crystal & space group & system & expt. & theory & remark & result \\
\hline
Zr2AlN3 & No. 71 & - & - & HSE06 & - & mean atomic volume 10.8 Å3/atom \\
CeSnO4 & No. 129 & superlattice with a 2 + 2 repeat & - & PBEsol & - & calculated E_gap 0.81 eV \\
Mg2RuIn & Imm2 & - & - & PBEsol & - & Poisson's ratio from the Hill-averaged bulk and shear moduli 0.278; polycrystalline longitudinal sound velocity 4.836 km s⁻¹; transverse sound velocity v_t of the polycrystalline aggregate 2.680 km s⁻¹; θ_D from the mean sound velocity 343.8 K \\
Ag4Zn2InGa & Cmmm & - & - & HSE06 & - & lowest zone-center optical phonon frequency (negative if imaginary) 35.70 1/cm \\
Y2Sc3N5 & No. 12 & - & - & HSE06 & without LO-TO splitting & maximum zone-center phonon frequency (no LO-TO splitting) 623 1/cm \\
AgGa3As2Se2 & No. 115 & - & - & HSE06 & - & calculated E_gap 0.91 eV \\
Ga4AlInAs2Sb4 & No. 5 & - & - & PET-OMAD-S (machine-learned potential) & - & polycrystalline longitudinal sound velocity 4.067 km s⁻¹; transverse sound velocity v_t of the polycrystalline aggregate 2.267 km s⁻¹; θ_D from the mean sound velocity 249.0 K \\
MgSn5 & No. 65 & - & - & PET-OMat-S (machine-learned potential) & - & Hill shear modulus 7.30 GPa; Young's modulus E in the Hill approximation 20.71 GPa; Poisson's ratio from the Hill-averaged bulk and shear moduli 0.419; polycrystalline longitudinal sound velocity 2.856 km s⁻¹; transverse sound velocity v_t of the polycrystalline aggregate 1.068 km s⁻¹; θ_D from the mean sound velocity 120.7 K \\
V2In & No. 139 & - & - & HSE06 & - & θ_D from the mean sound velocity 467.5 K \\
AgMg2AlSe4 & I-42m & - & - & PBEsol & - & formation energy from the elements -0.90 eV/atom \\
Sn2P2Te5 & No. 164 & - & - & rVV10 & - & lowest zone-center optical phonon frequency (negative if imaginary) -95.70 1/cm \\
RbTaSCl4 & No. 5 & biaxially strained by +2% in the (010) plane & - & PBEsol & - & mean atomic volume 28.3 Å3/atom \\
InAl2As3 & Imm2 & -3.6% biaxial strain in the (001) plane, other dimensions held & - & PBEsol & without LO-TO splitting & maximum zone-center phonon frequency (no LO-TO splitting) 389 1/cm \\
MgLa2SnO6 & R-3 & +1.6% uniaxial strain along [0001] & - & PBEsol+D3(BJ) & - & calculated E_gap 4.15 eV \\
Sr2CrNbO6 & No. 12 & at 2 GPa & - & r²SCAN+rVV10 & not the ground state & maximum local spin moment 2.475 μB \\
NaHgI3 & C2/m & - & - & r2SCAN & - & conduction-band effective mass 0.35 mₑ \\
D022 Pd3In & - & under biaxial strain of +2% in the (110) plane, other dimensions fixed & - & LDA & - & mean density of states in a window of roughly ±0.2 eV centred on E_F 0.458 states/eV per atom; mean Fermi velocity ⟨v_F⟩ 5.806 10⁵ m/s; strain energy 14.76 meV per atom; average in-plane stress (tensile positive) 7.389 GPa \\
tetragonal zircon BiVO4 & No. 141 & - & - & LDA & - & calculated E_gap 2.39 eV \\
PdNiAuIn & No. 47 & biaxially strained by -3% in the (001) plane & - & WC & - & mean density of states in a window of roughly ±0.2 eV centred on E_F 0.297 states/eV per atom \\
CaPtN & No. 131 & biaxially strained by +4.5% in the (110) plane & - & PBEsol & - & lowest zone-center optical phonon frequency (negative if imaginary) 49.88 1/cm \\
Lu2Al2GaN5 & No. 166 & - & - & SevenNet-l3i5 (machine-learned potential) & - & Hill shear modulus 72.03 GPa; Young's modulus E in the Hill approximation 194.0 GPa; C11 339.9 GPa; C12 167.9 GPa; C13 110.7 GPa; C33 436.8 GPa \\
rock-salt ZnS & Fm-3m & - & ZnS (F-43m): highest zone-centre phonon = 276.9 cm⁻¹ (inelastic neutron scattering at room temperature) & WC & without LO-TO splitting & maximum zone-center phonon frequency (no LO-TO splitting) 111 1/cm \\
AuCu5Sn2 & I4/mmm & - & - & r²SCAN+SOC & - & formation energy from the elements 0.08 eV/atom \\
Zn3Al3SbAs2Se3 & Cm & - & - & r2SCAN & - & hole eff. mass (directional harmonic avg.) 0.266 mₑ; excess enthalpy over a mechanical mixture of R3m ZnAlAsSe and R3m ZnAlSbSe 2.178 meV per atom \\